Simulation summary

Calculations on a bismuth dopant on a tellurium site (BiTe) (site 1 of 2) in TeSe (C2) (x_Bi = 8.33%) with GGA-PBEsol yield a cell length a of 13.14 angstrom, a unit-cell edge length b of 4.153 angstrom, a c-axis length of 7.332 angstrom, a mean dopant–neighbour distance over the 2 closest atoms of 2.809 angstrom and a ΔV/V (per-atom volumes) of 0.035 %.
Calculations on a boron dopant on a carbon site (BC) (site 2 of 4) in Ta<sub>3</sub>NbC<sub>2</sub> (P2/m) (x_B = 25%) with r2SCAN meta-GGA yield a cell length a of 5.420 angstrom, a unit-cell edge length b of 3.131 angstrom, a c-axis length of 9.968 angstrom, a mean dopant–neighbour distance over the 6 closest atoms of 2.227 angstrom and a ΔV/V (per-atom volumes) of 1.395 %.
Calculations on Mo substituting for Ti (site 2 of 2) in HfWTi2O8 (Cmm2) (1 in 4) with GGA-PBE yield a cell length a of 6.701 angstrom, a unit-cell edge length b of 6.846 angstrom, a c-axis length of 6.045 angstrom, a mean dopant–neighbour distance over the 6 closest atoms of 2.084 angstrom and a ΔV/V (per-atom volumes) of 0.632 %.
Calculations on Pt<sub>4</sub>SeS<sub>7</sub> (P3m1) with PBE+D3(BJ) yield a cell length a of 7.202 angstrom, a c-axis length of 4.712 angstrom, a density of 8.502 g/cm^3, a mean distance to the closest neighbouring atom of 2.401 angstrom and an average spacing between neighboring layers of 4.712 angstrom.
With PBE+D3(BJ), we obtain for SiS2-type BeI<sub>2</sub> a cell length a of 5.919 angstrom, a unit-cell edge length b of 11.25 angstrom and a c-axis length of 5.958 angstrom. When BeI2 (Ibam) is measured, a = 6.025, b = 11.316, c = 6.035 Å (diffraction, on the paper's own axes).
With r2SCAN meta-GGA, we obtain for a tantalum dopant on a tungsten site (TaW) (site 1 of 2) in SnWO<sub>5</sub> (Pm) (site fraction 1/4) a cell length a of 6.303 angstrom, a unit-cell edge length b of 3.808 angstrom, a c-axis length of 7.518 angstrom, a mean dopant–neighbour distance over the 6 closest atoms of 2.003 angstrom and a ΔV/V (per-atom volumes) of 0.625 %.
Calculations on Zn<sub>4</sub>S<sub>3</sub>Se (P3m1) with GGA-PBEsol yield a cell length a of 3.832 angstrom and a c-axis length of 12.56 angstrom.
Calculations on Na<sub>6</sub>O<sub>2</sub>BrI (P4/mmm) with GGA-PBE yield a cell length a of 4.675 angstrom, a c-axis length of 9.350 angstrom, a density of 3.061 g/cm^3, a mean distance to the closest neighbouring atom of 2.520 angstrom and an average nearest-neighbor distance around Br (CN = 12) of 3.274 angstrom.
With GGA-PBEsol, we obtain for Co substituting for Ru (6-fold site) in tetragonal Ru2Si3 (P-4c2) (12.5% Co) a cell length a of 5.526 angstrom, a c-axis length of 8.776 angstrom, a mean dopant–neighbour distance over the 6 closest atoms of 2.354 angstrom and a ΔV/V (per-atom volumes) of -1.679 %.
Calculations on P substituting for As (site 1 of 2) in TiP-type ZrAs (P63/mmc) (1 in 16) with GGA-PBEsol yield a cell length a of 3.777 angstrom, a c-axis length of 12.79 angstrom, a mean dopant–neighbour distance over the 6 closest atoms of 2.555 angstrom and a ΔV/V (per-atom volumes) of -0.592 %.
Calculations on an aluminum dopant on a hafnium site (AlHf) in TiHfSe<sub>4</sub> (P-3m1) (site fraction 1/4) with rev-vdW-DF2 yield a cell length a of 3.616 angstrom, a c-axis length of 12.08 angstrom, a mean dopant–neighbour distance over the 6 closest atoms of 2.582 angstrom and a ΔV/V (per-atom volumes) of -1.263 %.
Calculations on a titanium dopant on a niobium site (TiNb) (site 2 of 2) in TaNb<sub>3</sub>P<sub>4</sub> (C2) (site fraction 1/12) with GGA-PBEsol yield a cell length a of 4.689 angstrom, a unit-cell edge length b of 11.28 angstrom, a c-axis length of 4.685 angstrom, a mean dopant–neighbour distance over the 6 closest atoms of 2.498 angstrom and a ΔV/V (per-atom volumes) of -0.202 %.
Calculations on AuIn<sub>4</sub> (C2/m) with GGA-PBEsol yield a cell length a of 6.165 angstrom, a unit-cell edge length b of 3.560 angstrom, a c-axis length of 11.09 angstrom, a density of 9.092 g/cm^3, a mean distance to the closest neighbouring atom of 2.926 angstrom and a cell angle beta (conventional cell) of 100.1 °.
With GGA-PBE, we obtain for RuCoAl2 (Fm-3m) a cell length a of 5.870 angstrom.
Calculations on a tin dopant on an aluminum site (SnAl) (11-fold site) in Cu<sub>2</sub>Al<sub>3</sub> (P-3m1) (x_Sn = 11.1%) with GGA-PBE yield a cell length a of 4.190 angstrom, a c-axis length of 5.201 angstrom, a mean dopant–neighbour distance over the 11 closest atoms of 2.885 angstrom and a ΔV/V (per-atom volumes) of 4.981 %.
Calculations on P substituting for Se in Mg4SeTe3 (P-4m2) (1 in 4) with r2SCAN meta-GGA yield a cell length a of 4.518 angstrom, a c-axis length of 12.37 angstrom, a mean dopant–neighbour distance over the 4 closest atoms of 2.577 angstrom and a ΔV/V (per-atom volumes) of -0.306 %.
With GGA-PBEsol, we obtain for a nitrogen dopant on an oxygen site (NO) (next to 1 W) in WMoO<sub>6</sub> (P4/nmm) (site fraction 1/24) a cell length a of 5.299 angstrom, a c-axis length of 7.963 angstrom, a mean shortest interatomic distance from the doping site of 1.791 angstrom and a ΔV/V (per-atom volumes) of 0.249 %.
With GGA-PBEsol, we obtain for a (111)-oriented film of Nb (slab thickness of about 8 Å) a cell length a of 4.620 angstrom, a mean distance to the closest neighbouring atom of 2.673 angstrom and a vertical height h between the lowest and highest atoms of 6.909 angstrom.
With GGA-PBEsol, we obtain for vacancy-ordered double perovskite Rb2WCl6 (Fm-3m) a cell length a of 9.816 angstrom, a density of 3.985 g/cm^3, a mean distance to the closest neighbouring atom of 2.607 angstrom and a minimum interatomic distance of 2.360 angstrom. Measurements on it find a = 9.957 Å (293 K, diffraction).
Calculations on Hg substituting for In (3-fold site) in In2CS (R3m) (7.14% Hg) with GGA-PBEsol yield a cell length a of 3.792 angstrom, a c-axis length of 19.92 angstrom, a mean dopant–neighbour distance over the 3 closest atoms of 2.261 angstrom and a ΔV/V (per-atom volumes) of 0.388 %.
With GGA-PBE, we obtain for In<sub>2</sub>GaAlO<sub>6</sub> (R3) a cell length a of 5.232 angstrom and a c-axis length of 14.23 angstrom.
With GGA-PBEsol, we obtain for a mercury dopant on a gallium site (HgGa) in GaAl<sub>2</sub>P<sub>3</sub> (P3m1) (site fraction 1/4) a cell length a of 3.867 angstrom, a c-axis length of 9.572 angstrom, a mean dopant–neighbour distance over the 4 closest atoms of 2.502 angstrom and a ΔV/V (per-atom volumes) of 1.516 %.
With PBE+D3(BJ), we obtain for a bromine dopant on a sulfur site (BrS) in In<sub>2</sub>Ga<sub>2</sub>SSe<sub>3</sub> (P3m1) (site fraction 1/4) a cell length a of 3.899 angstrom, a c-axis length of 16.11 angstrom, a mean dopant–neighbour distance over the 3 closest atoms of 2.757 angstrom and a ΔV/V (per-atom volumes) of 2.060 %.
With r2SCAN meta-GGA, we obtain for an arsenic dopant on a selenium site (AsSe) (4-fold site) in GeSc<sub>2</sub>Se<sub>2</sub>Te<sub>2</sub> (Imm2) (x_As = 25%) a cell length a of 5.653 angstrom, a unit-cell edge length b of 5.704 angstrom, a c-axis length of 11.59 angstrom, a mean dopant–neighbour distance over the 4 closest atoms of 2.706 angstrom and a ΔV/V (per-atom volumes) of 0.409 %.